DFT results

Compound; Symmetry; Case; Method; Remark; Result; experiment
GaSe (gallium monoselenide); -; neutral gallium vacancy (V_Ga) in a sheet, calculated in a cell of 36 atoms; HSE06; -; "theoretical widest gap near the Fermi level 1.528 eV; theoretical gap between filled and empty levels 0.000 eV; net spin moment of the cell 1 μB; largest spin moment on one atom 0.054 μB"; -
orthorhombic PtSi; Pnma; (010) surface, 5.4 Å film; LDA; -; density of states within about 0.4 eV of the Fermi level 0.421 states/eV per atom; -
PdAu3; C2/m; -; PET-MAD-S 1.6 (machine-learned potential); -; volume 17.1 Å³ per atom; -
N2 Sc1 Y1; C2/m; (010)-oriented surface, 5.0 Å thick layer; SevenNet-0 (machine-learned potential); -; surface energy 2.37 J/m²; -
Al3 Pt2; P-3m1; (10-10)-oriented surface, 10.9 Å thick layer; PBEsol; -; density of states within about 0.2 eV of the Fermi level 0.286 states/eV per atom; -
Ni1 S1 Se1; P21/c; -; PET-OMat-S (machine-learned potential); -; energy of formation -0.21 eV per atom; -
ordered Sn0.5Ge0.5O2; Cmmm; (010)-oriented surface, 13.1 Å thick layer; PBE+D3(BJ); -; ionization potential 7.41 eV; -
In2 N1 P1; P3m1; oxygen substituting for nitrogen (O_N), 1/9 substitution; MACE-MPA-0 (machine-learned potential); -; substitution energy -2.67 eV; -
C1 N2 Nb2 Ti1; P-3m1; -; PBE; -; volume 10.6 Å³ per atom; -
GaAl3As3Sb; Cm; -; PET-OMAD-S (machine-learned potential); without LO-TO splitting; top optical phonon 351 cm⁻¹; -
α-potassium tetrahydridoborate; F-43m; (110)-oriented surface, 7.1 Å thick layer; r2SCAN; doubtful: it includes the strain energy of another functional's geometry; surface energy 0.26 J/m²; -
HfZr3N4; P-6m2; (11-20) surface, 6.3 Å film; PET-OMAD-S (machine-learned potential); -; surface energy 2.49 J/m²; -
ordered Sn0.2Si0.1Ge0.7; Cm; neutral tin vacancy (V_Sn) (next to 3 Ge and 1 Si), calculated in a cell of 30 atoms; LDA; -; density of states within about 0.4 eV of the Fermi level 0.229 states/eV per atom; -
In1 Tl1; Imma; (110)-oriented surface, 8.4 Å thick layer; PW91; doubtful: it includes the strain energy of another functional's geometry; surface energy 0.26 J/m²; -
high quartz (silicon(IV) oxide); -; -; SevenNet-l3i5+D3(BJ) (machine-learned potential); -; volume 13.8 Å³ per atom; volume 13.23 Å³/atom (diffraction)
Cd1 S1 Se1 Zn1; P3m1; arsenic substituting for sulfur (As_S) (next to 3 Cd and 1 Zn), 1/8 substitution; HSE06; doubtful; "theoretical widest gap near the Fermi level 1.425 eV; net spin moment of the cell 0.000 μB; largest spin moment on one atom 0.000 μB"; Cd0.5Zn0.5S0.5Se0.5 (wurtzite, P63mc): band gap 2.45 eV (film, 300 K, optical transmission)